Simulation summary

Calculations on ordered In0.4Al0.6P0.2As0.8 [Imm2, no. 44] with GGA-PBEsol yield a polycrystalline longitudinal elastic wave velocity v_l of 5.103 km s⁻¹, an aggregate shear-wave velocity V_S of 2.811 km s⁻¹ and a θ_D from the mean sound velocity of 321.9 K.
With HSE, we obtain for MgSc2SiO6 [R-3, no. 148] a bulk modulus of 158 GPa.
Calculations on ScNi2Pt2Au [Imm2] (+2.4% biaxial strain in the (001) plane) with r²SCAN yield a mean atomic volume of 15 Å^3/atom.
Calculations on UCu2P2 [P-3m1, no. 164] with r²SCAN yield a D(E) averaged from about 0.2 eV below to about 0.2 eV above E_F of 0.335 states/eV per atom, an electron spin polarization in an energy window around E_F of 94.94 % and a maximum site-projected spin moment of 2.053 μ_B. Measurements on it find an ordered moment of 2 μB (for U).
With vdW-DF-cx, we obtain for Hf2Sn2C3O [R-3m, no. 166] (at 15 GPa) a D(E) averaged from about 0.2 eV below to about 0.2 eV above E_F of 0.313 states/eV per atom.
Calculations on N (nitrogen) [P-1, no. 2] (-0.75% uniaxial strain along [010]) with GAM yield a calculated band gap E_g of 6.6 eV. Experimentally, N2 (Pa-3) has an optical gap of 8.5 eV (film, 6 K, VUV absorption).
Calculations on MgCu2SiS2TeSe [Cm, no. 8] (Cm order with 50% unlike pairs) with r²SCAN yield a mean atomic volume of 22 Å^3/atom.
Calculations on Hf5NbC3 [P31m, no. 157] with SCAN+rVV10 yield a mean atomic volume of 16 Å^3/atom.
Calculations on C6H6IP [P21/m, no. 11] with PET-MAD-S 1.6+D3(BJ) (machine-learned potential) (remark: without LO-TO splitting) yield a highest phonon wavenumber at q = 0 (without LO–TO splitting) of 3169 1/cm.
With rev-vdW-DF2, we obtain for CaSn2Cd3O6 [P4mm, no. 99] a D(E) averaged from about 0.4 eV below to about 0.4 eV above E_F of 0.144 states/eV per atom.
With r²SCAN, we obtain for Au4InSb3 [Cmmm, no. 65] (+0.75% biaxial strain in the (010) plane) a D(E) averaged from about 0.2 eV below to about 0.2 eV above E_F of 0.443 states/eV per atom, an E_strain of 1.511 meV/atom and a ⟨σ_∥⟩ (tension positive) of 1.353 GPa.
With r²SCAN, we obtain for GdNbO4 (gadolinium niobate) [I41/a, no. 88] (+1.2% biaxial strain in the (001) plane) a maximum site-projected spin moment of 6.751 μ_B.